Simulation summary

## C15 HfW2 (Fd-3m)
r2SCAN results
cell volume per atom: 18.2 Å^3/atom
experiment: volume 18.16 Å³/atom (diffraction)

## AlBN₂ (R3m, #160)
optB88-vdW results
cell volume per atom: 8.3 Å^3/atom

## Ti2CS (P63/mmc), at 2.5 GPa
PBEsol results
cell volume per atom: 11.9 Å^3/atom
experiment: Ti2CS (P63/mmc) at ambient pressure: volume 12.49 Å³/atom (diffraction)

## NbWCo₆ (P6̄m2, #187)
MACE-MPA-0 (machine-learned potential) results
cell volume per atom: 11.9 Å^3/atom